Calculated properties

DFT (r2SCAN) predicts that RhNbO<sub>4</sub> (rhodium niobium oxide) (P-1) has a volume per atom of 11.2 Å3/atom. r²SCAN+rVV10 predicts that AlHSe (Pnnm) has a volume per atom of 18.8 Å3/atom. DFT (r2SCAN) gives BaSr3MgSe5 (R3m) a volume per atom of 29.7 Å3/atom. DFT (r2SCAN) predicts that Lu<sub>2</sub>MgO<sub>4</sub> (lutetium magnesium oxide) (Fd-3m) has a volume per atom of 13.5 Å3/atom. DFT (r2SCAN) gives Pd2P2O7 (P-31m) a volume per atom of 13.4 Å3/atom. DFT (r2SCAN) gives GdVC<sub>2</sub> (gadolinium vanadium carbide) (P6<sub>3</sub>/mmc) a volume per atom of 12.4 Å3/atom. DFT (r2SCAN) predicts that CaScO3 (Pnma) has a volume per atom of 12.6 Å3/atom. DFT (r2SCAN) gives LiCuBeGe (lithium copper beryllium germanide) (F-43m) a volume per atom of 11.9 Å3/atom. DFT (r2SCAN) gives CrMo(PO<sub>4</sub>)<sub>2</sub> (C2/m) a volume per atom of 11.0 Å3/atom. r²SCAN+U+rVV10 gives Cs2AgFeCl6 (Fm-3m) a volume per atom of 26.5 Å3/atom. r²SCAN+U predicts that K<sub>2</sub>MnCl<sub>6</sub> (potassium hexachloromanganate(IV)) (Fm-3m) has a volume per atom of 25.4 Å3/atom. As measured, K2MnCl6 (Fm-3m) has a volume of 24.92 Å³/atom (diffraction). DFT (PBE) predicts that MgSnF<sub>4</sub> (magnesium tin fluoride) (P6<sub>3</sub>mc) has a volume per atom of 22.0 Å3/atom.